First-principles data

CaPd$_4$O$_8$ [R-3m, no. 166], +3% isotropic strain within the (0001) plane by LDA → volume 13.6 Å³/atom
Cs$_2$IrF$_6$ [P-3m1, no. 164] by PBEsol → lattice constant a 6.185 Å, lattice constant c 5.027 Å, density 5.704 g/cm³, mean distance to the nearest neighbour 2.209 Å; vs lab value: a = 6.242, c = 5.008 Å (296 K, diffraction)